| Compound | Symmetry | System | Functional | Volume [Å^3/atom] | lab value |
|---|---|---|---|---|---|
| Ta5W4Mo | P4/mmm | -3% strain applied along the [110] axis | EAM (force field) | 16.6 | - |
| PtCo2Ge4 | R-3m | - | r2SCAN meta-GGA | 14.9 | - |
| Mg2LaTaO6 | R-3 | +1% strain applied along the [11-20] axis | PET-MAD-S 1.6 (machine-learned potential) | 12.9 | - |
| NaTaO3 (sodium metatantalate) | Cmcm | - | MACE-MPA-0+D3(BJ) (machine-learned potential) | 11.9 | NaTaO3 (Pnma): volume = 11.74 Å³/atom (diffraction) |